Simulation summary

Calculations on GaN (gallium nitride) (+1.5% (0001) biaxial strain) with PBEsol yield a volume of 12 Å³/atom. In experiments on unstrained GaN (P63mc), the volume is 11.52 Å³/atom (diffraction).

Calculations on Hg4Se3Te in P3m1 with PBEsol yield a volume of 30 Å³/atom.

Calculations on GeSnO₂ in P4mm, tetragonal with rev-vdW-DF2 yield a volume of 16 Å³/atom.

Calculations on AgPd6AuSn4 in C2/m (+1% biaxial strain in the (001) plane) with PBEsol yield a volume of 17 Å³/atom.

Calculations on Mg6S5Se in P3m1 with PBE yield a volume of 24 Å³/atom.

Calculations on HfZrTi₂O₈ (hafnium zirconium titanium oxide) in I4̄, tetragonal (+2.4% (001) biaxial strain) with MACE-MPA-0 (machine-learned potential) yield a volume of 11 Å³/atom.

With SevenNet-0+D3(BJ) (machine-learned potential), we obtain for In2Ga3AlSb6 in P3m1 a volume of 31 Å³/atom.

With SCAN, we obtain for Pb₃SnSeTe₃ in P4/mmm, tetragonal (under uniaxial strain of +1% in the [110] direction) a volume of 33 Å³/atom.